Relaxed structures from a DFT study of interstitial F in Bi2Te3 (R-3m)

They can include metastable forms and reference structures, such as a clean host or a free molecule. Learned potentials proposed many of the starting structures, and made any amorphous part.

A periodic cell (Bi20FTe30, charge -1), relaxed in r2SCAN+rVV10:
51
Lattice="-10.9873 3.8061 0 -2.1975 6.3435 -10.4599 -2.1975 -8.8809 -10.4599" pbc="T T T"
Bi -13.213 -0.045 -18.875
Bi -8.772 0.124 -18.835
Te -10.984 -1.299 -17.153
Te -6.618 -1.303 -17.155
Te -13.163 2.473 -17.136
Te -8.794 2.474 -16.816
Te -13.165 -2.469 -14.308
Te -10.972 1.324 -14.311
Te -6.554 1.332 -14.28
Te -13.142 5.139 -14.306
Te -8.708 -2.506 -14.203
Te -4.393 -2.523 -14.165
Bi -13.19 7.635 -12.562
Bi -10.985 -3.803 -12.549
Bi -13.14 0 -12.517
Bi -8.769 0.037 -12.526
Bi -4.383 0.038 -12.517
Bi -11.003 3.807 -12.545
Bi -6.595 3.862 -12.543
Bi -6.568 -3.794 -12.343
Te -8.934 -5.16 -10.52
Te -4.252 -5.159 -10.521
Te -6.577 -1.082 -10.534
Te -8.793 2.563 -10.476
Te -4.394 2.568 -10.476
Te -11.016 6.326 -10.473
Te -6.604 6.409 -10.453
Te -10.909 -1.302 -10.439
Te -2.227 -1.293 -10.448
F -6.603 -3.767 -9.311
Bi -2.147 -6.387 -8.407
Bi -11.003 1.231 -8.441
Bi -2.226 1.235 -8.42
Bi -6.603 1.274 -8.409
Bi -8.796 5.076 -8.422
Bi -4.412 5.069 -8.423
Bi -8.642 -2.619 -8.33
Bi -4.528 -2.636 -8.346
Te -2.219 -3.862 -6.689
Te -8.815 -0.069 -6.671
Te -4.432 -0.065 -6.669
Te -2.255 3.746 -6.661
Te -11.022 3.757 -6.692
Te -6.629 3.786 -6.66
Te -2.184 -1.232 -3.851
Te -8.779 2.596 -3.857
Te -6.585 -1.223 -3.822
Te -4.382 2.646 -3.753
Bi -6.618 1.31 -2.059
Bi -2.178 1.299 -2.089
Te -0.003 -0.014 -0.017
